DFT results

| crystal | space group | method | mean atomic volume [Å³/atom] | expt. |
|---|---|---|---|---|
| fcc Cu | - | DFT (PBEsol) | 11.4 | volume = 11.81 Å³/atom (diffraction) |
| CrGaF6 | #148 | hybrid DFT (HSE06) | 12.3 | - |